r²SCAN run on half-Heusler MgCuSb finished: formation energy per atom = -0.34 eV per atom
r²SCAN run on cubic Ca2NiPt (No. 221) finished: formation energy per atom = -0.41 eV per atom
PBE run on tetragonal WPt (No. 123) finished: formation energy per atom = -0.17 eV per atom
r²SCAN run on rhombohedral Na3AuS2 (No. 167) finished: formation energy per atom = -1.06 eV per atom
r2SCAN+D4 run on BOCl (Pca21) finished: formation energy per atom = -1.85 eV per atom
r²SCAN run on 2H-YCuO2 (No. 194) finished: formation energy per atom = -2.59 eV per atom
r²SCAN run on spinel zinc thioaluminate finished: formation energy per atom = -1.20 eV per atom
r²SCAN run on triclinic zinc phosphate (No. 2) finished: formation energy per atom = -2.12 eV per atom [experiment: Zn3(PO4)2 (phase not stated): formation enthalpy -2892 kJ/mol, or -2.306 eV/atom (298 K)]
r2SCAN+rVV10 run on CsTlF2 (Pmmn) finished: formation energy per atom = -2.37 eV per atom
r²SCAN run on trigonal cesium hexafluoroaurate (No. 156) finished: formation energy per atom = -1.69 eV per atom
r²SCAN run on cubic Hf2CoCu (No. 225) finished: formation energy per atom = -0.24 eV per atom
r2SCAN+rVV10 run on Hg4SiSe6 (Cc) finished: formation energy per atom = -0.32 eV per atom
r²SCAN run on hexagonal YCuSn (No. 194) finished: formation energy per atom = -0.63 eV per atom
r²SCAN run on fcc strontium, spin polarisation off finished: formation energy per atom = 0.01 eV per atom
r²SCAN run on tetragonal yttrium oxyfluoride (No. 93) finished: formation energy per atom = -4.13 eV per atom [experiment: YOF (R-3m): formation enthalpy -1235 kJ/mol (powder, 298 K, oxide melt drop solution calorimetry)]
r2SCAN+rVV10 run on cubic PtTl2 (No. 225) finished: formation energy per atom = -0.11 eV per atom